Within OFR2, Ti3TaIn2C2 (space group P3m1) is found to have a volume of 14.9 Å³/atom.
Co2C (space group Pnnm) was studied in DFT-r2SCAN, where its volume equals 8.9 Å³/atom. As measured, it has a volume of 9.38 Å³/atom (diffraction).